Simulation summary

- IrSbP (space group P2_12_12, No. 18): r2SCAN V/N 18.7 Å3/atom
- GaFe2 (space group P6_3/mmc, No. 194): PBE ΔEf -0.05 eV/atom
- Zn4TlAs3 (space group P4/mmm), shells: As 4p: PBE-1/2 on As 4p excess of the least direct gap over the band gap in PBE-1/2 on As 4p 0.27 eV
- NiTeO4 (space group Pnc2, No. 30), start: HSE06: DFT (HSE06) HSE06 generalized Kohn–Sham gap underlying the G₀W₀ calculation 2.50 eV
- HfPbCl6 (space group Amm2, No. 38): r2SCAN+rVV10 density ρ 5.26 g/cm^3, E_compound − E_competing phases 145 meV atom⁻¹, cohesion energy 3.97 eV/atom
- Nb4Ba3O12 (space group P4/mmm, No. 123), pH: 7: a Pourbaix diagram (r2SCAN, with tabulated energies of ions and oxides) aqueous decomposition free energy ΔG_pbx at 1.23 V and pH 7 0.25 eV/atom, atomic fraction lost to dissolution or gas evolution at pH 7 and 1.23 V (excluding O and H) 43 %, V(O-containing solid products)/V(parent) at pH 7, E = 1.23 V 0.6
- Cr4Pt3CeO12 (space group Im-3, No. 204): r2SCAN+U bulk modulus B0 228 GPa
- TcAgF7 (space group Pc, No. 7): r2SCAN+rVV10 (remark: the magnetic order is undecided) largest atom-resolved magnetic moment 0.98 Bohr magnetons, μ_0M_s 0.00 T